DFT results

Calculations on Fe2KAs2 [I4/mmm, no. 139] with WC yield a magnetic moment of 0.29 μB/atom.
With revPBE, we obtain for Ni6PtFe [P4/mmm, no. 123] ([110]–[001] shear strain: +3.6%) a magnetic moment of 0.88 μB/atom.
Calculations on EuGeN2 [P3m1, no. 156] (at the lattice parameters of EuSnN2) with r2SCAN+rVV10 yield a magnetic moment of 1.67 μB/atom.
Calculations on V4CuCaO12 [P-1, no. 2] (+1.5% (001) biaxial strain, out-of-plane dimension fixed) with DFT (LDA) yield a magnetic moment of 0.00 μB/atom.
With DFT (PBEsol), we obtain for Co4WMo [F-43m, no. 216] (remark: doubtful) a magnetic moment of 0.26 μB/atom.
With DFT (PBEsol), we obtain for CoFeB2 [I-4m2, no. 119] (under uniaxial strain of -0.5% in the [100] direction) a magnetic moment of 0.37 μB/atom.
Calculations on PdNiCo10Fe2Mn2 [I4/mmm, no. 139] ((001) in-plane biaxial strain of -1%) with DFT (PBEsol) yield a magnetic moment of 1.31 μB/atom.
Calculations on CuVI2F [P2/m, no. 10] with HSEsol yield a magnetic moment of 0.60 μB/atom.
With DFT (PBE), we obtain for InPr3C [Pm-3m, no. 221] a magnetic moment of 1.25 μB/atom.
Calculations on Sn6Mn6Hf [P6/mmm, no. 191] (under uniaxial strain of +1.5% in the [0001] direction) with DFT (PBE) yield a magnetic moment of 0.99 μB/atom.
Calculations on VTiW2O8 [Immm, no. 71] ((001) in-plane biaxial strain of +2.4%) with LDA+U (remark: not the ground state) yield a magnetic moment of 0.21 μB/atom.
With DFT (r2SCAN), we obtain for Ba2SbVO6 [P4/mmm, no. 123] a magnetic moment of 0.15 μB/atom.
Calculations on CrNbS4 [Cmmm] (+2% uniaxial strain along [001]) with DFT (PBEsol) yield a magnetic moment of 0.43 μB/atom.
With WC, we obtain for AlB2-type holmium diboride ((0001) in-plane biaxial strain of -1%) a magnetic moment of 1.28 μB/atom. When HoB2 (P6/mmm) is measured, the net moment is 3 μB/atom (in a field of 5 T, at 2 K, by magnetisation, on a single crystal).
Calculations on Ni4TaAs2 [P42/mnm, no. 136] with DFT (PBE) yield a magnetic moment of 0.00 μB/atom.
Calculations on Fe3Bi3S8 [R-3m, no. 166] with DFT (PBEsol) yield a magnetic moment of 0.92 μB/atom.
Calculations on Fe2Ag7RbO6 [C2/m, no. 12] with DFT (r2SCAN) yield a magnetic moment of 0.00 μB/atom.
Calculations on Na5CoSO2 [P4/mmm] (-1% biaxial strain in the (001) plane) with PBE+U yield a magnetic moment of 0.22 μB/atom.
With DFT (PBE), we obtain for SnVO4 [Cmmm, no. 65] (3 GPa) a magnetic moment of 0.17 μB/atom.
Calculations on FeTaO4 (iron(III) tantalate) [Cmmm, no. 65] with DFT (r2SCAN) (remark: not the ground state) yield a magnetic moment of 0.83 μB/atom.
Calculations on ScFeO3 [R32, no. 155] with DFT (PBEsol) (remark: not the ground state) yield a magnetic moment of 0.99 μB/atom.
Calculations on Ti2VHfO8 [P2, no. 3] with DFT (PBEsol) yield a magnetic moment of 0.08 μB/atom.
Calculations on Fe6PtPd [P4/mmm] (+1.2% shear strain between [100] and [001]) with DFT (PBEsol) yield a magnetic moment of 2.07 μB/atom.
Calculations on monoclinic CuF2 [P21/c] with SCAN (remark: not the ground state) yield a magnetic moment of 0.33 μB/atom.
Calculations on L10 FeNi [P4/mmm] with PW91 yield a magnetic moment of 1.58 μB/atom. In experiments on Fe0.5Ni0.5 (alloy, Fm-3m), the saturation moment per atom is 1.56 μB (single crystal, 300 K, disordered, volume magnetization).
With DFT (r2SCAN), we obtain for CrMoSr3O7 [I4mm, no. 107] a magnetic moment of 0.00 μB/atom.
Calculations on Co3Mn5N2 [Pmm2, no. 25] ([010]–[100] shear strain: +2.4%) with DFT (LDA) (remark: doubtful) yield a magnetic moment of 0.75 μB/atom.
Calculations on MnBr2 (manganese(II) bromide) [C2/m, no. 12] with DFT (PBE) yield a magnetic moment of 0.00 μB/atom.
Calculations on ZrTiCrN3 [Imm2, no. 44] ((001) in-plane biaxial strain of +2%) with DFT (PBE) yield a magnetic moment of 0.36 μB/atom.
Calculations on Mn3Fe5 [Im-3m] with DFT (PBE) yield a magnetic moment of 1.72 μB/atom.
Calculations on MnRu3O8 [C2/m, no. 12] with DFT (PBE) yield a magnetic moment of 0.15 μB/atom.
With DFT (PBEsol), we obtain for AlAgPtCo [F-43m, no. 216] (remark: doubtful) a magnetic moment of 0.19 μB/atom.